First-principles data

DFT (PBEsol) predicts that Rh6CuNiAl4 (space group I4/mmm) (-1.5% biaxial strain in the (100) plane) has a volume of 12.6 Å3/atom.
HSE06 hybrid DFT predicts that Ga<sub>2</sub>Ti<sub>6</sub>C (space group P4/mmm) (ε_[001] = -2%, uniaxial) has a volume of 14.9 Å3/atom.
r²SCAN+SOC predicts that PtTa (space group Pmma) (ε_[001] = +2%, uniaxial) has a volume of 16.3 Å3/atom.
HSE06 hybrid DFT predicts that lithia (space group P4<sub>2</sub>/mnm) has a volume of 9.3 Å3/atom. When Li2O (Fm-3m) is measured, the volume is 8.22 Å³/atom (diffraction).
r2SCAN meta-GGA predicts that BaHBrCl (space group Pm) has a volume of 27.2 Å3/atom.
HSE06 hybrid DFT gives BaAuSn2Ge (space group I4mm) a volume of 26.3 Å3/atom.
r²SCAN+SOC predicts that TaNb4 (space group I4/mmm) has a volume of 18.0 Å3/atom.
GAM gives Sn<sub>2</sub>ReZrS<sub>8</sub> (space group C2/m) a volume of 24.1 Å3/atom.
r2SCAN meta-GGA predicts that Ta2NbW3 (space group Cmmm) has a volume of 16.8 Å3/atom.
DFT (PBEsol) gives InGaPBi (space group P222<sub>1</sub>) a volume of 28.2 Å3/atom.
optB88-vdW predicts that delta-Pd2Al3 (space group P-3m1) (at 1.5 GPa) has a volume of 16.1 Å3/atom.
rev-vdW-DF2 gives BaOCl (space group C2/m) a volume of 23.5 Å3/atom.
DFT (PBEsol) predicts that Au<sub>2</sub>Mo<sub>3</sub>Ta (space group Amm2) has a volume of 16.1 Å3/atom.
PET-OMat-S (machine-learned potential) gives ordered Ge<sub>0.75</sub>Sn<sub>0.25</sub>O<sub>2</sub> (space group Pmmm) a volume of 10.5 Å3/atom.
r2SCAN meta-GGA gives calcium tungsten oxide (space group I4<sub>1</sub>/a) (ε_[001] = +1.5%, uniaxial) a volume of 13.1 Å3/atom. Experimentally, unstrained CaWO4 (I41/a) has a volume of 13.04 Å³/atom (298 K, diffraction).
HSE06 hybrid DFT gives Mn<sub>2</sub>ErSi<sub>2</sub> (space group I4/mmm) (remark: doubtful) a volume of 18.4 Å3/atom.
DFT-LDA gives InZn<sub>2</sub>Y<sub>3</sub> (space group P4/mmm) a volume of 22.1 Å3/atom.
SCAN gives In<sub>2</sub>Ba<sub>6</sub>ON (space group Fm-3m) a volume of 33.7 Å3/atom.
r2SCAN meta-GGA predicts that RuNiMgGa (space group F-43m) has a volume of 13.2 Å3/atom.
r2SCAN meta-GGA gives nickel trialuminide (space group C2/m) (ε_[100] = -1%, uniaxial) a volume of 13.8 Å3/atom.
GFN1-xTB (tight binding) predicts that boron nitride (space group P-6m2) (ε_[1-100] = -1.5%, uniaxial) has a volume of 9.2 Å3/atom. Experimentally, unstrained BN (F-43m) has a volume of 5.91 Å³/atom (diffraction).
r²SCAN+SOC gives ordered In<sub>0.75</sub>Al<sub>0.25</sub>N (space group Pm) a volume of 14.1 Å3/atom.
r2SCAN meta-GGA predicts that PbHgCu<sub>2</sub>Te<sub>4</sub> (space group I-42m) has a volume of 31.2 Å3/atom.
DFT (PBEsol) predicts that In<sub>2</sub>Pd<sub>2</sub>Sc (space group P-3m1) has a volume of 19.5 Å3/atom.